{"compound": "Ni2Pt", "space_group": "P-3m1", "system": "on the lattice of Ir2Pt", "method": "LDA", "calculated energy gap [eV]": 0.00}
{"compound": "NaBi2TaO6", "space_group": "R3", "system": "R3 order with 50% unlike pairs", "method": "HSEsol", "calculated energy gap [eV]": 3.78}
{"compound": "C3H20N4O10", "space_group": "Fmm2", "method": "HSE06+D3(BJ)", "calculated energy gap [eV]": 6.56}
{"compound": "TiNbO4", "space_group": "I-4m2", "method": "SCAN", "calculated energy gap [eV]": 0.00}
{"compound": "Cu2NbVO6", "space_group": "R3", "system": "-4.5% uniaxial strain along [0001]", "method": "HSE06", "calculated energy gap [eV]": 1.80}
{"compound": "In2O3", "space_group": "C2/m", "method": "HSE06", "calculated energy gap [eV]": 2.02, "experiment": "In2O3 (cubic, Ia-3): band gap = 2.8 eV (direct)"}
{"compound": "SeO3", "space_group": "Cmcm", "method": "r2SCAN+D3(BJ)", "calculated energy gap [eV]": 2.56}
{"compound": "N", "space_group": "C2/m", "system": "at 1.5 GPa", "method": "DD-RSH-CAM", "calculated energy gap [eV]": 14.25, "experiment": "N2 (Pa-3): optical gap = 8.5 eV (film, 6 K, VUV absorption)"}
{"compound": "VWAl", "space_group": "P3m1", "method": "TPSS", "calculated energy gap [eV]": 0.00}
{"compound": "La3LuIn4", "space_group": "P4/mmm", "method": "HSE06", "calculated energy gap [eV]": 0.00}
{"compound": "NiSe2", "space_group": "C2/m", "system": "+1.2% biaxial strain in the (001) plane", "method": "HSE12", "calculated energy gap [eV]": 0.00}
{"compound": "ordered WS1.5Se0.5", "space_group": "Cm", "method": "GW (G0W0@PBEsol)", "calculated energy gap [eV]": 1.37}
{"compound": "PbMn2F6", "space_group": "P-31m", "method": "DD-r2SCANH", "calculated energy gap [eV]": 6.46}
{"compound": "RbTaCl6", "space_group": "R-3m", "method": "LDA", "remark": "doubtful: the result may owe much to the strain of another method's geometry", "calculated energy gap [eV]": 2.53}
{"compound": "CaPbTeO6", "space_group": "P312", "method": "DD-PBE0", "calculated energy gap [eV]": 4.02}
{"compound": "C8H10N2O6", "space_group": "P1", "system": "-2.4% uniaxial strain along [100]", "method": "HSE06+D3(BJ)", "calculated energy gap [eV]": 4.43}
{"compound": "La3Pt3InGaSn", "space_group": "Pm", "system": "-1.5% biaxial strain in the (100) plane", "method": "PBEsol", "calculated energy gap [eV]": 0.00}
{"compound": "WAs", "space_group": "Pnma", "method": "OFR2", "calculated energy gap [eV]": 0.00}
{"compound": "LaCuF6", "space_group": "R-3", "method": "sX-LDA", "calculated energy gap [eV]": 5.19}
{"compound": "In2Ga2BAs5", "space_group": "Imm2", "system": "Imm2 order with 60% unlike pairs", "method": "HSE06", "calculated energy gap [eV]": 0.66}
{"compound": "WCoNi2", "space_group": "I4/mmm", "method": "HSE06", "calculated energy gap [eV]": 0.00}
{"compound": "Pb5SiO8", "space_group": "P-1", "method": "HSE06", "calculated energy gap [eV]": 3.30}
{"compound": "WMo3S2Te6", "space_group": "Imm2", "system": "+1.5% biaxial strain in the (010) plane, other dimensions held", "method": "r2SCAN+rVV10", "calculated energy gap [eV]": 0.40}
{"compound": "ordered Cs1.5K0.5AgP", "space_group": "Pm", "method": "DD-r2SCANH", "calculated energy gap [eV]": 2.04}